Simulation summary

Ba3TaTi2O9 (P4/mmm), +2% strain along [110], no Poisson relaxation
functional: DFT-PBE
remark: doubtful
maximum spin magnetic moment on a single atom: 0.273 μB

NdOBr (Cmme), uniaxial strain ∥ [100]: -0.75%
functional: PBE0
maximum spin magnetic moment on a single atom: 2.836 μB

CaMnO3 (P63/mmc)
functional: PW91
remark: not the ground state
maximum spin magnetic moment on a single atom: 2.611 μB
observed: CaMnO3 (perovskite, Pnma): ordered moment 2.7 μB (for Mn, 97% of Mn as Mn4+)

NbW3CrN5 (P3m1), -1.5% biaxial strain parallel to (0001), zero out-of-plane strain
functional: DFT-PBE
remark: doubtful
maximum spin magnetic moment on a single atom: 0.488 μB

CoTi (Pm-3m), keeping the CoAl lattice
functional: DFT-r2SCAN
remark: doubtful
maximum spin magnetic moment on a single atom: 1.176 μB

VMoNbO6 (Cm)
functional: DFT-PBE
maximum spin magnetic moment on a single atom: 1.817 μB

FeBi (Cmcm)
functional: DFT-r2SCAN
remark: not the ground state
maximum spin magnetic moment on a single atom: 2.816 μB

CrF2 (P21/c), +1.2% biaxial strain in the (100) plane
functional: PBEsol+U
maximum spin magnetic moment on a single atom: 3.119 μB
observed: unstrained CrF2 (monoclinic distorted rutile, P21/c): ordered moment 3.6 μB (for Cr, neutron powder diffraction)

Na2Co2SeO6 (C2/m)
functional: DFT-r2SCAN
maximum spin magnetic moment on a single atom: 2.660 μB

MnZnO2 (P1)
functional: r2SCAN+rVV10
maximum spin magnetic moment on a single atom: 3.924 μB

Tl2MnI6O18 (R-3)
functional: DFT-r2SCAN
maximum spin magnetic moment on a single atom: 2.880 μB

Rb2IrF6 (P-3m1)
functional: DFT-r2SCAN
maximum spin magnetic moment on a single atom: 0.523 μB

GdAlO3 (P3m1)
functional: PBE+D3(BJ)
maximum spin magnetic moment on a single atom: 6.760 μB
observed: GdAlO3 (Pnma): ordered moment 6.1 μB (for Gd, below 0.83 of the Néel temperature, neutron diffraction)

ZnFe2Al2O7 (C2/c)
functional: PBE+U
maximum spin magnetic moment on a single atom: 4.260 μB

SrCeAlO4 (I4mm)
functional: mBJ
maximum spin magnetic moment on a single atom: 0.841 μB

Cs2MnGe3O9 (P63/m)
functional: PBE+U
maximum spin magnetic moment on a single atom: 3.130 μB

Sr2GaMnO5F (Pmmm)
functional: DFT-PBEsol
remark: not the ground state
maximum spin magnetic moment on a single atom: 2.326 μB

EuCu6Al6 (C2/m)
functional: PBE+U
maximum spin magnetic moment on a single atom: 6.680 μB

CdCuAl4O8 (F-43m)
functional: DFT-PBE
maximum spin magnetic moment on a single atom: 0.606 μB

TaMoSe3Te (P3m1)
functional: DFT-PBE
remark: doubtful
maximum spin magnetic moment on a single atom: 0.000 μB

EuFe2Ga9 (P6/mmm)
functional: PBE+U
maximum spin magnetic moment on a single atom: 6.750 μB

Ni3Ga4B3O15 (P1)
functional: DFT-r2SCAN
maximum spin magnetic moment on a single atom: 1.810 μB

MnS (P63/mmc), -3.6% uniaxial strain along [0001]
functional: WC
maximum spin magnetic moment on a single atom: 3.848 μB
observed: unstrained MnS (α, Fm-3m): ordered moment 5 μB (for Mn, low temperature, neutron diffraction)

Co2FeAl (Cmmm)
functional: DFT (LDA)
maximum spin magnetic moment on a single atom: 2.857 μB
observed: CoFe0.5Al0.5 (Pm-3m): ordered moment 2.68 μB (film, 10 nm, for Fe, 300 K, XMCD sum rules)

V2TaNbO8 (Imm2), FM
functional: DFT-r2SCAN
maximum spin magnetic moment on a single atom: 1.768 μB

FeCo3S8 (R-3), (0001) biaxial strain, ε = -1%
functional: HSEsol
maximum spin magnetic moment on a single atom: 1.048 μB

Cs4LiFeBr8 (P4/mmm)
functional: DFT-PBEsol
maximum spin magnetic moment on a single atom: 2.515 μB

MgCoGeO4 (Imma), +0.5% biaxial strain in the (010) plane
functional: DFT-PBEsol
maximum spin magnetic moment on a single atom: 2.311 μB
E(ε) − E(0): 0.449 meV atom⁻¹
average of the two in-plane principal stresses (tension taken as positive): 1.450 GPa

Rb3AgMnO4 (C2/c)
functional: DFT-r2SCAN
maximum spin magnetic moment on a single atom: 3.610 μB

Fe2CrCGe (Cmcm)
functional: DFT-PBE
maximum spin magnetic moment on a single atom: 0.970 μB

Ca3IrNiO7 (I4mm)
functional: PBE+U
maximum spin magnetic moment on a single atom: 1.400 μB

Pb2TiTaO6 (P4/mmm), uniaxial strain ∥ [100]: +0.5%
functional: DFT-PBEsol
remark: doubtful
maximum spin magnetic moment on a single atom: 0.345 μB